Crystal & Symmetry & System & Theory & Volume [Å³ per atom] & experiment \\
\hline
alpha-Sr2VO4 & I4/mmm & +1% biaxial strain in the (001) plane & DFT-PBEsol & 13.0 & unstrained Sr2VO4 (I4/mmm): volume 13.22 Å³/atom (diffraction) \\